Calculated properties

Q: What does PBE give for cubic perovskite IrBaO<sub>3</sub>?
A: The m<sub>spin</sub>(Ir) is 0.00 μB.

Q: What does optB86b-vdW give for CsCl-type IrY?
A: The m<sub>spin</sub>(Ir) is 0.00 μB.

Q: What does r²SCANh give for IrO2 (P42/mnm)?
A: The m<sub>spin</sub>(Ir) is 0.36 μB.

Q: What does rev-vdW-DF2 give for Na2IrO3 (C2/m)?
A: The m<sub>spin</sub>(Ir) is 0.45 μB.
As measured, it has an ordered moment of 0.22 μB (for Ir, at a low temperature, by neutron diffraction, on a single crystal).

Task: estimate the B3LYP result for B2 IrZr.
Answer: m<sub>spin</sub>(Ir) 0.20 μB